DFT results

PrNaF4 in No. 1 by HSE06 (remark: 4f levels left out) => calculated direct gap Eg^dir 9.59 eV
TaMgO4(010) slab in No. 2 by band alignment in G0W0 (on r2SCAN's bands) => ionisation potential of the most stable crystal face from one-shot GW 7.40 eV, EA (G0W0, most stable surface) 1.80 eV
Mn7LaBa16O32 in No. 12 by r2SCAN+U => bulk elastic modulus 98 GPa
TaCuO3 in No. 167 by HSE06 => calculated direct gap Eg^dir 2.14 eV; vs experimental value: band gap = 2.23 eV (powder, diffuse reflectance)
AlTi4Ge7 in No. 119 by PBEsol => G 90 GPa, tensile modulus 216 GPa
BaB2Se6 in No. 64 by r2SCAN+rVV10 => atomic volume 24.8 Å3/atom; vs experimental value: volume = 24.85 Å³/atom (diffraction)
Sr8Y3Cu8InNb4O32 in P1 by r2SCAN => total magnetic moment per atom 0.00 Bohr magnetons per atom
Zn3Ta(111) slab in No. 221 by PBEsol => work function 4.39 eV